DFT results

[GGA-PBEsol] AlGa4As3Sb2 [R3m, #160]: volume = 25 Å³/atom
[HSE] MgInGa4Se8 [F-43m]: volume = 23 Å³/atom
[r²SCAN+rVV10] IrRu [P3m1, #156]: volume = 14 Å³/atom
[HSE] Al4In3P7 [R3m, #160]: volume = 23 Å³/atom
[r²SCAN] InGa5BAs7 [R3m]: volume = 22 Å³/atom
[r²SCAN] HfHgS2 [R-3m]: volume = 28 Å³/atom
[rVV10] Pb2SrO2I2 [C2/m, #12], +3% biaxial strain parallel to (001): volume = 30 Å³/atom
[GGA-PBEsol] Rb2SeCl4IBr [I4mm, #107]: volume = 31 Å³/atom
[HSE] VN [I41md, #109]: volume = 8 Å³/atom [experiment: VN (Fm-3m): volume 8.79 Å³/atom (diffraction)]
[PET-OMat-S (machine-learned potential)] Ag2GeSSe2 [Cmc21, #36]: volume = 25 Å³/atom
[HISS] Hf2ZrIn [P4/mmm]: volume = 23 Å³/atom
[optPBE-vdW] Bi2SSeCl2 [Cm]: volume = 30 Å³/atom
[PET-OMat-S (machine-learned potential)] CsRbH2S2 [Pm], -0.75% biaxial strain in the (100) plane: volume = 30 Å³/atom
[r²SCAN] MgNiCoMn [F-43m, #216]: volume = 13 Å³/atom
[GGA-PBEsol] B2Al4P5As [P3m1, #156]: volume = 18 Å³/atom
[r²SCAN] TiZrSb [I4mm]: volume = 20 Å³/atom
[LDA] PbSc2Ge [Pm, #6]: volume = 21 Å³/atom
[HSE] ordered In0.5Al0.5 [Pmmn, #59]: volume = 23 Å³/atom
[r²SCAN] In2Ir [Fm-3m, #225]: volume = 21 Å³/atom
[HISS] Pd2CoAuAs2 [P-4m2, #115] (remark: doubtful): volume = 16 Å³/atom
[r²SCAN] HfTiPb2O6 [P4mm, #99]: volume = 13 Å³/atom
[r²SCAN] Cu4Ra2AsP3 [Amm2, #38]: volume = 21 Å³/atom
[GGA-PBEsol] Zn2SrF6 [C2/m, #12], +1.2% biaxial strain parallel to (001): volume = 15 Å³/atom
[HSE] MoSiGe [P3212], +1.5% biaxial strain in the (0001) plane: volume = 14 Å³/atom